First-principles data

rMS-RPBEl run on InTe in R-3m, no. 166 (remark: doubtful: it includes the strain energy of another functional's geometry) finished: E_f = -0.34 eV atom⁻¹ [lab value: InTe (I4/mcm): formation enthalpy -17.2 kcal/mol (298 K)]
HSE06+BSE run on Sr3Sc2O6 in I4/mmm, no. 139, +2.4% biaxial strain in the (001) plane, other dimensions held finished: binding energy of the first direct exciton = 0.729 eV, refractive index at 589 nm including excitonic effects = 1.977
PET-OMat-S (machine-learned potential) run on ScZrNi4Al2 in P-6m2, no. 187 finished: elastic stiffness coefficient c44 = 51.54 GPa, Poisson's ratio from the Hill-averaged bulk and shear moduli = 0.313, polycrystalline longitudinal sound velocity = 5.867 km s⁻¹, vt (polycrystal) = 3.063 km s⁻¹, Debye characteristic temperature from elastic data = 417.4 K
PBEsol run on CoNi2Al in R-3m, on the lattice of CoNi2Cu finished: lowest zone-centre optic mode frequency (negative when imaginary) = 109.9 cm-1
PBEsol run on ZrRuFeSi in F-43m, no. 216 finished: lowest zone-centre optic mode frequency (negative when imaginary) = 234.9 cm-1
r2SCAN+D3(BJ) run on Nb2S in P4/nmm, no. 129 finished: V/N = 16.9 Å3/atom
r2SCAN run on Zr2Ag3Ge in Pmm2, no. 25 finished: V/N = 18.5 Å3/atom
HSE06 run on Cs2LiAlCl6 in Fm-3m, no. 225, at 1 GPa finished: calculated E_gap = 5.45 eV
SCAN run on LiCdAs in P63mc, no. 186 (remark: doubtful: the gap is so narrow that the bands may be crossed or inverted) finished: calculated lowest direct band-gap energy E_dir = 0.053 eV
PBEsol run on Cs2RbAsF6 in Fm-3m, +1.6% uniaxial strain along [110], other dimensions held (remark: without LO-TO splitting) finished: highest phonon wavenumber at q = 0 (without LO–TO splitting) = 467 cm-1
AM05 run on cubic antiperovskite Mn3AgN (remark: not the ground state) finished: calculated E_gap = 0.00 eV
r2SCAN run on Sc2In2S in R-3m, no. 166, -1% uniaxial strain along [11-20] finished: lowest zone-centre optic mode frequency (negative when imaginary) = 51.10 cm-1
PET-OMat-S (machine-learned potential) run on ordered BaZn0.5Cd0.5 in P4/mmm, no. 123 (remark: without LO-TO splitting) finished: highest phonon wavenumber at q = 0 (without LO–TO splitting) = 89 cm-1
HSE06 run on MgHfIrIn in F-43m, no. 216 finished: N(E) within ~0.2 eV of EF = 0.317 states/eV per atom, mean Fermi velocity ⟨vF⟩ = 4.569 10⁵ m/s, Voigt–Reuss–Hill shear modulus = 35.77 GPa, VRH Young's modulus = 98.58 GPa, elastic stiffness coefficient c11 = 152.9 GPa, elastic stiffness coefficient c12 = 125.9 GPa
r2SCAN run on TiPd3 in I4/mmm finished: V/N = 14.8 Å3/atom [lab value: TiPd3 (Pm-3m): volume 13.94 Å³/atom (diffraction)]
WC run on ZrSnO4 in I41/amd, no. 141 finished: V/N = 13.3 Å3/atom
PBEsol run on TaV2 in Cmcm finished: lowest zone-centre optic mode frequency (negative when imaginary) = 99.04 cm-1
r2SCAN run on ordered Cs0.5K0.5HS in Pm, no. 6 finished: lowest zone-centre optic mode frequency (negative when imaginary) = 32.24 cm-1, average high-frequency dielectric constant = 2.690, static refractive index n(0) averaged over directions = 1.640
r2SCAN+D3(BJ) run on RuW3O8 in Immm, no. 71 finished: E_f = -1.90 eV atom⁻¹
HSE06 run on MgGdPtGe2 in I-4m2 finished: lowest zone-centre optic mode frequency (negative when imaginary) = 74.98 cm-1
PBEsol run on MgYIr2Ge2 in P-3m1, no. 164 finished: lowest zone-centre optic mode frequency (negative when imaginary) = 79.47 cm-1
MACE-MPA-0 (machine-learned potential) run on BaPd2Sn2 in C2/m finished: lowest zone-centre optic mode frequency (negative when imaginary) = 57.91 cm-1
r2SCAN run on MoTaCN in P31m finished: E_f = -0.63 eV atom⁻¹
r2SCAN-L run on ordered Sc0.6In0.4N in C2/m, no. 12 finished: V/N = 11.9 Å3/atom